tetragonal La₂NiPdN [P4/mmm]
functional: r2SCAN
magnetisation μ0M: 0.048 T
spin polarization ratio at the Fermi level: -12 %

RbMgMnCl6 [C2]
functional: r2SCAN+U+rVV10
magnetisation μ0M: 0.18 T

monoclinic Mg(VO)₂(PO₄)₂ [C2]
functional: r2SCAN+U
magnetisation μ0M: 0.13 T

orthorhombic Hf₅Co₆Zn [Immm]
functional: r2SCAN
magnetisation μ0M: 0.27 T
spin polarization ratio at the Fermi level: 71 %

BaMg3Au [Pm-3m]
functional: r2SCAN
magnetisation μ0M: 0.072 T
spin polarization ratio at the Fermi level: 29 %

orthorhombic NpSiH [Cmcm]
functional: r2SCAN
magnetisation μ0M: 1.00 T
spin polarization ratio at the Fermi level: 36 %

orthorhombic K₂UBr₅ [Pnma]
functional: r2SCAN+U
magnetisation μ0M: 0.13 T

trigonal YbTiSbO₆ [P312]
functional: r2SCAN
magnetisation μ0M: 0.11 T

tetragonal Ca₂CuF₆ [P4₂/mnm]
functional: r2SCAN
magnetisation μ0M: 0.092 T

C15H13Cl3EuN3O [P-1]
functional: r2SCAN+rVV10
magnetisation μ0M: 0.18 T

Sr5Pd2Ge [I4/mcm]
functional: r2SCAN
magnetisation μ0M: 0.017 T
spin polarization ratio at the Fermi level: 15 %

orthorhombic CoPd₃ [Imm2]
functional: r2SCAN
magnetisation μ0M: 0.62 T
spin polarization ratio at the Fermi level: -65 %
expt.: CoPd3 (alloy, Fm-3m): saturation moment per atom = 0.85 μB (magnetic induction)

FeNiP [P4/nmm]
functional: r2SCAN
magnetisation μ0M: 0.40 T
spin polarization ratio at the Fermi level: 32 %

rhombohedral LaScNi₁₇ [R3m]
functional: r2SCAN
magnetisation μ0M: 0.44 T
spin polarization ratio at the Fermi level: -70 %

C26H26Cu2N8O8 [P-1]
functional: r2SCAN+rVV10
magnetisation μ0M: 0.034 T

trigonal Cs₃Mg₂PuBr₉ [P-3m1]
functional: r2SCAN+U
magnetisation μ0M: 0.14 T

cubic Ni₂GaO₄ [Fd-3m]
functional: r2SCAN+U
magnetisation μ0M: 0.50 T
spin polarization ratio at the Fermi level: 100 %

hexagonal Ti₂PtAgAl₂ [P-6m2]
functional: r2SCAN
magnetisation μ0M: 0.22 T
spin polarization ratio at the Fermi level: 0.0 %

Ag2MnGaS4 [I-4]
functional: r2SCAN
magnetisation μ0M: 0.27 T
spin polarization ratio at the Fermi level: 100 %

tetragonal Ba₂SrCaRh [P4/mmm]
functional: r2SCAN
magnetisation μ0M: 0.037 T
spin polarization ratio at the Fermi level: -24 %

tetragonal TaCo₂Ni [P4/mmm]
functional: r2SCAN
magnetisation μ0M: 0.22 T
spin polarization ratio at the Fermi level: -85 %

trigonal NaLiRhCl₆ [P-31c]
functional: r2SCAN
magnetisation μ0M: 0.058 T
spin polarization ratio at the Fermi level: -100 %

monoclinic CaAg₂InF₈ [P2/m]
functional: r2SCAN
magnetisation μ0M: 0.073 T
spin polarization ratio at the Fermi level: -100 %

rhombohedral CsMoCl₆ [R3m]
functional: r2SCAN+U+rVV10
magnetisation μ0M: 0.046 T